Computed values

compound & space group & case & functional & remark & calculated direct gap E_g,dir [eV] & experimental value \\
\hline
GeIn3SbSe7 & P3m1, No. 156 & cell parameters taken from GeBi3SbSe7 & PBE & - & 0.518 & - \\
NaCl-type strontium selenide & - & - & GW (G0W0 from PBE) & - & 4.197 & smallest direct gap = 4.47 eV (NaCl structure, 2 K, at X) \\
ordered GeS0.5Se0.5 & - & nanosheet & PBE & - & 1.390 & - \\
ordered Sn0.1Si0.4Ge0.5 & R3m, No. 160 & - & GFN1-xTB (tight binding) & doubtful: the gap is so narrow that the bands may be crossed or inverted & 0.686 & - \\
Al2BiLaO6 & P4/mmm, No. 123 & - & GW (G0W0 from PBEsol) & - & 4.575 & - \\
zirconium tetraiodide (ZrI4) & P-43m, No. 215 & - & SCAN & - & 3.088 & - \\
ZnAl6SnN8 & Pm & - & PBE & - & 2.240 & - \\
SnMgSiO5 & Amm2, No. 38 & - & HSE06 & - & 4.346 & - \\
AlGa2In3Sb6 & C222, No. 21 & - & HSEsol & - & 0.494 & - \\
Zn5CdO6 & P3m1, No. 156 & - & PBEsol & - & 0.175 & - \\
NbLi2SbO6 & R3, No. 146 & cell parameters taken from Li2NbBiO6 & HSE06@PBE & - & 4.668 & - \\
Ga6PAs5 & P3m1, No. 156 & cell parameters taken from Al6PAs5 & PBEsol & - & 0.495 & - \\
AlB2N3 & R32 & at 2 GPa & HSE06 & - & 3.368 & - \\
TeSe11 & C2, No. 5 & -1.2% (001) biaxial strain & HSE06@PBE & - & 0.753 & - \\
Ba2ZrSnO6 & P4/mmm & on the lattice of Pb2ZrSnO6 & HSE06@PBE & - & 5.394 & unstrained BaZr0.5Sn0.5O3 (alloy, Pm-3m): band gap = 4.2 eV (UV-vis diffuse reflectance at room temperature) \\
AlIn2P2As & P3m1, No. 156 & cell parameters taken from In2GaP2As & HSE06 & - & 1.411 & - \\